DFT results

In1 N1 Ti2 (R3m, rhombohedral) (-4.5% biaxial strain in the (11-20) plane) was studied in r2SCAN meta-GGA, where its density of states within about 0.2 eV of the Fermi level equals 0.489 states/eV per atom, its mean Fermi velocity equals 3.111 10⁵ m/s, its energy relative to the unstrained cell equals 63.16 meV/atom and its mean in-plane stress, positive in tension equals -16.22 GPa. CaLiGa3 (I-4m2) was studied in DFT (PBEsol) (remark: without LO-TO splitting), where its highest zone-center phonon equals 378 cm-1. ordered GaSb<sub>0.25</sub>As<sub>0.75</sub> (Cm, monoclinic) was studied in r2SCAN meta-GGA, where its shortest distance from Ga to its first shell of neighbours equals 2.444 Å and its longest distance from Ga to its first shell of neighbours equals 2.612 Å. Within DFT (PBEsol), B6 Mo2 Sc1 (P6/mmm, hexagonal) is found to have a formation energy of -0.62 eV/atom. Within HSE06 hybrid DFT, Ba2Cu2BiSbF2 (P4mm) is found to have a calculated band gap of 0.00 eV. Within HSE06 hybrid DFT, scheelite-type YVO4 (I41/a) (at 1.5 GPa) is found to have a volume of 11.6 Å³/atom. Experimentally, YVO4 (I41/amd) at ambient pressure has a volume of 13.28 Å³/atom (diffraction). B1 calcia (-1.2% biaxial strain in the (110) plane) was studied in HSE12 (remark: doubtful), where its electron effective mass equals 0.53 m_e. In experiments on unstrained CaO (phase not stated), the electron mass is 0.5 m_e (700 K, Hall mobility). As4 Hf4 Ir1 Rh3 (P-43m, cubic) was studied in MN15-L, where its calculated smallest direct gap equals 0.685 eV. Within r2SCAN meta-GGA, Fe1 Si3 Zr2 (P6<sub>3</sub>/mmc, hexagonal) is found to have a density of states within about 0.4 eV of the Fermi level of 0.631 states/eV per atom, a shear modulus (Hill average) of 109.0 GPa, a Young's modulus (Hill average) of 271.2 GPa, an elastic constant C11 of 297.2 GPa, an elastic constant C12 of 103.1 GPa and an elastic constant C13 of 106.0 GPa. Within DFT-LDA, SrAuGa6 (P4/mmm) is found to have a density of states within about 0.2 eV of the Fermi level of 0.280 states/eV per atom. Cs2 H6 Si1 (Fm-3m, cubic) was studied in PET-MAD-S 1.6 (machine-learned potential), where its volume equals 17.3 Å³/atom. Within PBEsol0, TiSn3S8 (R-3m) (-2% biaxial strain in the (11-20) plane) is found to have a calculated band gap of 1.89 eV. ordered KBr<sub>0.8</sub>I<sub>0.2</sub> (C2/m, monoclinic) (on the lattice of Tl5Br4I) was studied in DFT (PBEsol) (remark: doubtful), where its hole mass (harmonic mean over directions) equals 1.499 m_e. Co1 Pd2 (C2/m, monoclinic) (spins ferromagnetic) was studied in r2SCAN-L, where its density of states within about 0.2 eV of the Fermi level equals 0.984 states/eV per atom, its spin polarisation near the Fermi level equals -74.26 % and its largest spin moment on one atom equals 2.054 μB. Mg4 S3 Te3 Zn2 (P3m1, trigonal) was studied in DFT (PBEsol), where its electron effective mass equals 0.19 m_e. Al3 Au1 O6 (P-1, triclinic) (at 2 GPa) was studied in DFT (PBEsol), where its electron effective mass equals 2.06 m_e.